Crystal; Symmetry; Case; Method; Remark; Result; measured
cesium gallium vanadium chloride Cs₄GaVCl₁₂; R3̄m; -; DFT-PBEsol; -; "a-axis lattice constant 7.232 Å; c-axis lattice parameter 34.71 Å; mass density 3.414 g/cc; mean nearest-neighbor separation 2.562 Å"; -
Co2MnGe; Fm-3m; -; DFT-PBEsol; -; "mass density 9.024 g/cc; mean nearest-neighbor separation 2.448 Å; a-axis lattice constant 5.653 Å; average of the 8 shortest interatomic distances from the Ge site 2.448 Å"; a = 5.743 Å (L2_1 full Heusler)
barium cadmium iron hydride BaCdFeH₆; F4̄3m; -; DFT-r2SCAN; -; enthalpy of formation -0.1 eV/atom; -
cubic PbHfO₃; -; started as Pmmm; DFT-PBE; -; enthalpy of formation -2.5 eV/atom; -
tantalum lead sulfide TaPbS₂; P6₃/mmc; -; DFT-PBE; -; enthalpy of formation -0.9 eV/atom; -
HfZrS₂Se₂; P3̄m1; -; PBE+D3(BJ); -; lowest optical-branch frequency at the BZ center (negative for an imaginary mode) 26.43 cm-1; -
NaKTaNbO₆; R3; -; HSE06@PBE; -; computed VBM–CBM gap 6.1 eV; -
lead gallium telluride PbGa₄Te₇; P3̄m1; -3% biaxial strain in the (0001) plane; PBE+D3(BJ); -; average volume per atom 26 Å³ per atom; -
Al4SeS3; P3m1; on the lattice of Ga4SeS3; PBE+D3(BJ); -; lowest optical-branch frequency at the BZ center (negative for an imaginary mode) 30.66 cm-1; -
SnSi₃CGe₃; Amm2; -1% uniaxial strain along [010]; DFT-PBEsol; -; average volume per atom 18 Å³ per atom; -
Al3Fe; Pm-3m; -3.6% biaxial strain in the (110) plane; DFT-r2SCAN; doubtful; "density of electronic states g(E) within roughly 0.2 eV on either side of the Fermi level 0.658 states/eV per atom; Fermi velocity averaged over the Fermi surface 3.922 10⁵ m/s"; -
Hf2PtS5Se; -; sheet; DFT-PBE; -; "mean nearest-neighbor separation 2.487 Å; out-of-plane distance between the outermost atoms 3.215 Å; a-axis lattice constant 3.647 Å; lattice parameter b 18.26 Å; average of the 6 shortest interatomic distances from the Pt site 2.457 Å"; -
Zn₅S₂Se₂Te; Imm2; -; SevenNet-l3i5 (machine-learned potential); -; average volume per atom 23 Å³ per atom; -
austenite (Fe); -; -; DFT (LDA); not the ground state; magnetic moment 0.0 μB per atom; Fe (fcc, Fm-3m): saturation moment per atom = 2.5 μB (film, metastable fcc, epitaxial, high-spin, lattice constant 3.65 A)
IrTe2; C2/m; -; DFT-PBEsol; -; average volume per atom 24 Å³ per atom; IrTe2 (C2): volume = 23.77 Å³/atom (100 K, diffraction)
Fe3Ni2Co3Ga2; P4mm; -; MACE-MPA-0 (machine-learned potential); -; lowest optical-branch frequency at the BZ center (negative for an imaginary mode) 82.53 cm-1; -
hexagonal WC; P6̄m2; -; DFT-PBEsol; -; bulk modulus 410 GPa; bulk modulus = 443 GPa (α-WC)
lead magnesium iodide PbMgI₄; R3̄m; -; GW (G0W0 from PBEsol); -; computed direct gap E_g,dir 2.550 eV; -
intermetallic Pd₃Co; C2/c; -; EAM (force field); -; average volume per atom 14 Å³ per atom; -
wurtzite ZnO; P63mc; -; vdW-DF-C09; -; average volume per atom 12 Å³ per atom; volume = 11.90 Å³/atom (293 K, diffraction)
intermetallic NiCu₃; R3̄m; +2% biaxial strain in the (0001) plane; DFT-PBEsol; -; "a-axis lattice constant 2.545 Å; c-axis lattice parameter 24.22 Å; mass density 9.140 g/cc; mean nearest-neighbor separation 2.486 Å; minimum distance from Ni to its nearest neighbors 2.476 Å; longest Ni–X distance (X = first-shell neighbor) 2.545 Å"; -
SnSiGe₂; Cm; +2% biaxial strain in the (001) plane, other dimensions held; DFT-r2SCAN; -; "energy difference ΔE with respect to the unstrained lattice 9.355 meV per atom; average in-plane stress (σ_xx + σ_yy)/2 (tensile > 0) 3.037 GPa"; -
Pb₆S₅Se; P3̄m1; -; LAK; -; computed direct gap E_g,dir 1.101 eV; -
Ti₅C₂N₃; R3̄m; -2% biaxial strain in the (0001) plane; MACE-MPA-0 (machine-learned potential); -; "energy difference ΔE with respect to the unstrained lattice 13.50 meV per atom; average in-plane stress (σ_xx + σ_yy)/2 (tensile > 0) -11.26 GPa"; -
GeSe; -; sheet; DFT-PBE; -; "a-axis lattice constant 3.669 Å; mean nearest-neighbor separation 2.564 Å; out-of-plane distance between the outermost atoms 1.444 Å; minimum distance from Se to its nearest neighbors 2.564 Å; longest Se–X distance (X = first-shell neighbor) 2.564 Å"; -
ZnGe₂O₃; -; 2D form; DFT (LDA); -; conduction-band effective mass 0.76 m₀; -
Ir; -; -; DFT-PBE; -; elastic stiffness constant C44 262.3 GPa; C44 = 262 GPa (fcc)
strontium zirconium titanium oxide Sr₂ZrTiO₆; I4/m; -; MACE-MPA-0+D3(BJ) (machine-learned potential); -; average volume per atom 13 Å³ per atom; -
tungsten molybdenum oxide WMoO₆; Amm2; -; vdW-DF2; -; computed direct gap E_g,dir 1.361 eV; -
CuPt-ordered InGaSb₂; -; +2% biaxial strain in the (0001) plane, other dimensions held; DFT (LDA); without LO-TO splitting; ω_max(Γ) 203 cm-1; -
InBP₂; R3m; -; DFT (LDA); -; elastic Debye temperature θ_D 403.7 K; -
intermetallic Mn₃Ir₃Sn₂; P4mm; -; DFT-r2SCAN; doubtful: it includes the strain energy of another functional's geometry; enthalpy of formation -0.1 eV/atom; -